First-principles data

Crystal  Space group  System  Functional  Remark  Result  observed
Hg2SnSiAs4(100) surface  I-4, no. 82  9.0 Å thick  HISS  -  computed minimum direct band gap 1.276 eV  -
PbAl2TiO6  C2/c  (001) surface, 5.5 Å film  HSE06 hybrid DFT  -  computed minimum direct band gap 4.671 eV  -
CsTiSeS2  P-1  (110) surface, 3.4 Å film  HSE06 hybrid DFT  doubtful: the k-mesh, or the interpolation on it, may be too coarse  computed minimum direct band gap 0.501 eV  -
Sc2Ga3AlN6  C2/m  (100) surface, 4.5 Å film  HISS+SOC  -  computed minimum direct band gap 1.274 eV  -
BaSrSi  Pnma, no. 62  -  HSE06 hybrid DFT  -  computed minimum direct band gap 0.351 eV  -
ZrS2Br2  P-1, no. 2  two-dimensional structure, 1L nanosheet  HSE06+D3(BJ)  -  computed minimum direct band gap 2.576 eV; harmonic average of the effective mass of holes over crystal directions 5.895 m_e  -
TaO2I  Cmcm, no. 63  two-dimensional structure, 2 monolayers  HSE06+D3  -  computed minimum direct band gap 1.904 eV  -
Sc3GaAlN5  Imm2  (010) surface, 6.6 Å film  HSE06 hybrid DFT  -  computed minimum direct band gap 2.013 eV  -
BaCuSbSe3(010) surface  P21/m, no. 11  4.1 Å thick  HSE06 hybrid DFT  -  computed minimum direct band gap 2.451 eV  -
Cu2ZnSiO4(010) surface  C2/m, no. 12  7.0 Å thick  HSE12  -  computed minimum direct band gap 2.799 eV  -
Ba4SbTe2Br(100) surface  I4/mmm, no. 139  6.9 Å thick  GW (G₀W₀@r²SCAN)  -  computed minimum direct band gap 2.702 eV  -
TlInF3(100) surface  I4/mmm, no. 139  6.5 Å thick  DFT (PBEsol)  -  computed minimum direct band gap 1.920 eV  -
Ag2SnSe3  Imm2  (010) surface, 6.3 Å film  r2SCAN meta-GGA  -  computed minimum direct band gap 0.330 eV  -
CsRbPb2Bi2  Imm2  (010) surface, 14.0 Å film  HSE06 hybrid DFT  -  computed minimum direct band gap 0.977 eV  -
Bi2Sb2STe5  Cm, no. 8  two-dimensional structure, 2 monolayers  r²SCAN+D3(BJ)  -  computed minimum direct band gap 0.685 eV  -
TiP2O6F2  P-3m1, no. 164  two-dimensional structure, 1L nanosheet  HSE06+D3  -  computed minimum direct band gap 4.156 eV; harmonic average of the effective mass of holes over crystal directions 1.226 m_e  -
CdHg4SSe4(100) surface  I-4m2, no. 119  6.4 Å thick  r2SCAN meta-GGA  -  computed minimum direct band gap 1.037 eV  -
NiO2  R-3m, no. 166  two-dimensional structure, 2 monolayers  HSE12  -  computed minimum direct band gap 3.431 eV  -
VPO5  P4/nmm  -  rVV10  -  computed minimum direct band gap 1.581 eV  -
rhombohedral BaBiO3  R-3, no. 148  -  HSEsol  -  computed minimum direct band gap 2.068 eV  -
PbVO3Cl(001) surface  Pnma, no. 62  3.6 Å thick  r2SCAN meta-GGA  -  computed minimum direct band gap 2.647 eV  bulk PbVO3Cl (Pnma): band gap = 2.25 eV (powder, diffuse reflectance)
V2MoO6  P42/mnm  (101) surface, 8.1 Å film  HISS  -  computed minimum direct band gap 0.611 eV  -
KCuTe(11-20) surface  P63/mmc, no. 194  8.8 Å thick  DFT-LDA  -  computed minimum direct band gap 1.694 eV  -
SrHSBr(11-20) surface  P63mc, no. 186  7.0 Å thick  rev-vdW-DF2  -  computed minimum direct band gap 3.041 eV  -